Simulation summary

- Ba2BiVO6 (#123): PET-OMat-S (machine-learned potential) mean atomic volume 15 Å3/atom
- SrPbZr2O6 (#121), uniaxially strained by +2% along [100]: SevenNet-0 (machine-learned potential) mean atomic volume 15 Å3/atom
- TiTa (#65): PET-OMAD-S (machine-learned potential) mean atomic volume 17 Å3/atom
- AlCu (P4/mmm): PET-OMat-S (machine-learned potential) (remark: doubtful: it relaxed to a cell whose proportions differ from the given one's by over 8%) mean atomic volume 13 Å3/atom [lab value: AlCu (C2/m): volume = 14.03 Å³/atom (diffraction)]
- K2RbBiCl6 (Fm-3m): PET-MAD-S 1.6 (machine-learned potential) mean atomic volume 38 Å3/atom
- Au2CuSn (#11): DFT-PBE mean atomic volume 19 Å3/atom
- MgCdZnO3 (P3m1), -3% biaxial strain in the (0001) plane: DFT-PBEsol mean atomic volume 10 Å3/atom
- ordered InTe0.25Se0.5S0.25 (#160): PET-OMat-S+D3(BJ) (machine-learned potential) mean atomic volume 30 Å3/atom
- AgYO2 (#166): MACE-MPA-0 (machine-learned potential) mean atomic volume 15 Å3/atom
- Au2Pb (#227): revPBE mean atomic volume 23 Å3/atom [lab value: volume = 20.75 Å³/atom (diffraction)]
- ordered Ge0.75Si0.25O2 (#65), (100) plane strained biaxially by +0.5%: rigid-ion Morse (force field) mean atomic volume 9 Å3/atom
- GdYN2 (P-6m2): DFT-PBEsol mean atomic volume 17 Å3/atom